DFT results

crystal & space group & system & experiment & theory & result \\
\hline
Sc$_{2}$Co & I4/mcm, No. 140 & - & volume 19.04 Å³/atom (diffraction) & rev-vdW-DF2 & atomic volume 18 A^3/atom \\
Ba$_{3}$P$_{3}$O$_{10}$Cl & Pca2$_{1}$, No. 29 & structure relaxed at the r²SCAN level & - & DD-r2SCANH with spin-orbit coupling & calculated band gap 9.1 eV \\